Simulation summary

The (210) face of cubic HfPtAl [F-43m, no. 216] was studied in r2SCAN, where its work function equals 4.29 eV.
orthorhombic Y7B [Pmma, no. 51] was studied in r2SCAN, where its volume equals 29.8 Å³/atom.
triclinic Cu2SiO3 [P1, no. 1] was studied in r2SCAN, where its volume equals 13.1 Å³/atom.
triclinic YCo3Ti2N4 [P1, no. 1] was studied in r2SCAN, where its energy of formation equals -1.06 eV/atom.
orthorhombic RuIr2O7 [C222_1, no. 20] was studied in r²SCAN+rVV10 (remark: the magnetic order is undecided), where its net moment equals 0.03 μB/atom.
Within r²SCAN+U, monoclinic FeF3 [P2_1/m, no. 11] is found to have a volume of 14.1 Å³/atom. In the lab, FeF3 (R-3c) shows a volume of 12.98 Å³/atom (diffraction).
Within r²SCAN+rVV10, trigonal BiPtTiO6 [P312, no. 149] is found to have an energy of formation of -1.72 eV/atom.
PdScTe3 [P3] (no spin) was studied in r²SCAN+rVV10, where its volume equals 26.6 Å³/atom.
monoclinic GaV2O4 [C2/c, no. 15] was studied in a test of r²SCAN+U's magnetic order (no splitting calculated) (remark: not an altermagnet), where its mean altermagnetic splitting in HSE06 equals 0.000 eV.
Within r2SCAN, tetragonal Zr3Cu5 [P4/mmm, no. 123] is found to have an energy of formation of -0.12 eV/atom.
Au4MoTe4 [P1] was studied in r²SCAN+rVV10, where its density equals 10.83 g/cm³, its energy above competing phases equals 75 meV/atom, its cohesive energy equals 3.54 eV/atom and its states at Fermi level equals 0.26 per eV per atom.
Within r2SCAN, antiperovskite Mn3PtN is found to have an energy to give off solid Mn of 0.61 eV per Mn atom.
rhombohedral HoGaBr6 [R-3m, no. 166] was studied in r²SCAN+rVV10, where its energy of formation equals -1.37 eV/atom.
tetragonal Cd2SnSiAs4 [I-4, no. 82] was studied in r²SCAN+rVV10, where its energy of formation equals -0.18 eV/atom.
orthorhombic Mg2NiP2 [Immm, no. 71] was studied in r²SCAN+rVV10, where its volume equals 18.6 Å³/atom.
tetragonal CdZnSn2Sb4 [I-42m, no. 121] was studied in r²SCAN+rVV10, where its volume equals 32.6 Å³/atom.
hexagonal Ga3P4 [P6_3/mmc, no. 194] was studied in r²SCAN+rVV10, where its net moment equals 0.00 μB/atom.
Within G0W0 from r²SCAN, BaFe2S4 [I422] (start: r²SCAN) is found to have a band gap by G0W0 from r2SCAN of 2.18 eV, a least direct gap within one spin by G0W0 from r2SCAN of 2.36 eV, a splitting of the conduction edge between the spins by G0W0 from r2SCAN of 0.00 eV and a splitting of the valence edge between the spins by G0W0 from r2SCAN of 0.00 eV.
rhombohedral Ti6MnC6N [R-3, no. 148] was studied in r2SCAN, where its bulk modulus equals 263 GPa.
cubic Mo3Os2SiC [Fd-3m, no. 227] was studied in PBEsol, where its energy of formation equals -0.15 eV/atom.
Within r2SCAN, ZrTi2Ru [F-43m] is found to have a bulk modulus of 141 GPa.
Within r²SCAN+rVV10, the (010) surface of Cr3TeSe2 [Cmcm] is found to have a surface energy of 0.62 J/m2.
Within r²SCAN+rVV10, monoclinic Rb2PbSn [C2/c, no. 15] is found to have a shear modulus of 6 GPa and a Young's modulus of 15 GPa.
MoGa2B [P-1] was studied in r2SCAN, where its density equals 7.01 g/cm³, its energy above competing phases equals 29 meV/atom, its cohesive energy equals 4.62 eV/atom and its states at Fermi level equals 0.25 per eV per atom.
Within r2SCAN, MoTcP2 [P-6m2] is found to have a density of 7.50 g/cm³, an energy above competing phases of 41 meV/atom, a cohesive energy of 5.29 eV/atom and a states at Fermi level of 0.36 per eV per atom.
Within r2SCAN, monoclinic Hf4FeC3P2 [P2_1/m, no. 11] is found to have a volume of 13.5 Å³/atom.
Within r²SCAN+rVV10, triclinic NaLiC2O4·8H2O [P-1, no. 2] is found to have a volume of 7.7 Å³/atom.
SnGe2Si [Pna21] was studied in r2SCAN, where its net moment equals 0.00 μB/atom.
B5C38N5 [Cm] was studied in r2SCAN, where its shear modulus equals 106 GPa and its Young's modulus equals 255 GPa.
Within r2SCAN, tetragonal WMn5Al6Si6 [P4mm, no. 99] is found to have an energy of formation of -0.28 eV/atom.
Within r²SCAN+DMFT at 600 K, paramagnetic, tetragonal NaCu2ScF8 [P4/mcc, no. 124] is found to have a largest instantaneous local moment along one axis by DMFT of 0.97 μB and a paramagnet's largest lasting local moment along one axis by DMFT of 0.94 μB.
The (105) face of orthorhombic Sr2Ti2RuN5 [Immm, no. 71] was studied in r2SCAN, where its surface energy equals 1.19 J/m2.